Computed values

crystal; system; functional; volume [Å³ per atom]; experimental value
wurtzite BN; under biaxial strain of -0.75% in the (0001) plane; DFT (PBE); 5.9; unstrained BN (F-43m): volume 5.91 Å³/atom (diffraction)